- B6AsSb5 [No. 156]: AM05 (remark: doubtful: it includes the strain energy of another functional's geometry) ΔEf 0.34 eV/atom
- InVAs2I2 [No. 8]: DFT (LDA) (remark: doubtful: it includes the strain energy of another functional's geometry) ΔEf -0.28 eV/atom
- SnWS3Se [No. 156]: SevenNet-0 (machine-learned potential) (remark: doubtful: it includes the strain energy of another functional's geometry) ΔEf -0.41 eV/atom
- SbTaO4 [I-4m2]: DFT-r2SCAN (remark: doubtful: it includes the strain energy of another functional's geometry) ΔEf -2.19 eV/atom
- LaRhGe3 [No. 107]: PET-OMat-S (machine-learned potential) ΔEf -0.76 eV/atom
- ordered ZrSe1.5Te0.5 [No. 164]: PBE+D3(BJ) ΔEf -1.22 eV/atom
- cubic CdS [No. 216]: SevenNet-l3i5+D3(BJ) (machine-learned potential) ΔEf -0.68 eV/atom [measured: formation enthalpy -148 kJ/mol (give or take 0.022, at 298 K, by oxide melt solution calorimetry)]
- NbOTe [No. 65]: DFT-r2SCAN (remark: doubtful: it includes the strain energy of another functional's geometry) ΔEf -1.37 eV/atom
- InGaAlP3 [P3m1]: DFT-PBEsol ΔEf -0.36 eV/atom
- In3NP2 [No. 156]: PBEsol+D3(BJ) ΔEf -0.01 eV/atom
- cubic NaMgF3: DFT-PBE (remark: doubtful: it includes the strain energy of another functional's geometry) ΔEf -3.17 eV/atom [measured: NaMgF3 (Pnma): formation enthalpy -1702 kJ/mol, or -3.527 eV/atom (powder, 298 K, precipitation calorimetry)]
- TlY2CuS4 [No. 63]: DFT-PBE (remark: doubtful: it includes the strain energy of another functional's geometry) ΔEf -1.47 eV/atom
- Nb3CN2 [Pmmn]: DFT-PBE ΔEf -0.89 eV/atom
- monoclinic InGaO3: DFT-PBE ΔEf -1.72 eV/atom
- HfVNb2N4 [No. 10]: DFT-PBEsol ΔEf -1.38 eV/atom
- LaNbO4 [No. 65]: RPBE (remark: doubtful: it includes the strain energy of another functional's geometry) ΔEf -2.78 eV/atom
- ordered BiSc2In0.5Ga0.5N4 [No. 65]: SevenNet-0 (machine-learned potential) ΔEf -0.65 eV/atom
- CdMn3Te4 [No. 164]: MACE-MPA-0 (machine-learned potential) ΔEf -0.18 eV/atom
- CaCuOS [No. 47]: DFT-PBE ΔEf -1.19 eV/atom
- η-AuSn4 [No. 68]: PET-MAD-S 1.6 (machine-learned potential) ΔEf 0.03 eV/atom [measured: AuSn4 (Aea2): formation enthalpy -39.5 kJ/mol (by solution calorimetry)]
- Mg3CuO4 [No. 12]: MACE-MPA-0 (machine-learned potential) ΔEf -2.22 eV/atom
- Ga3As2Sb [No. 8]: DFT (LDA) (remark: doubtful: it includes the strain energy of another functional's geometry) ΔEf -0.21 eV/atom
- Au3AsSe4 [I-42m]: DFT (LDA) (remark: doubtful: it includes the strain energy of another functional's geometry) ΔEf 0.14 eV/atom
- ordered Na0.5Li0.5AuGe [No. 44]: DFT-PBEsol ΔEf -0.33 eV/atom
- PbCdI4 [P2/m]: rev-vdW-DF2 ΔEf -0.89 eV/atom
- ZrSiC2 [No. 115]: DFT-PBE (remark: doubtful: it includes the strain energy of another functional's geometry) ΔEf 0.04 eV/atom
- WO3 [No. 129]: WC ΔEf -2.23 eV/atom [measured: WO3 (P21/c): formation enthalpy -843.4 kJ/mol, or -2.185 eV/atom]
- Ca2AuGaO4 [No. 123]: MACE-MPA-0 (machine-learned potential) ΔEf -1.83 eV/atom
- W3ZrSSe7 [P3m1]: PBE+D3(BJ) ΔEf -0.70 eV/atom
- GaSbSTe2 [No. 160]: PET-OMat-S (machine-learned potential) ΔEf -0.02 eV/atom
- IrSn4 [Ccce]: DFT-PBE ΔEf -0.19 eV/atom
- SmLaMn10 [No. 71]: DFT-PBE ΔEf 0.18 eV/atom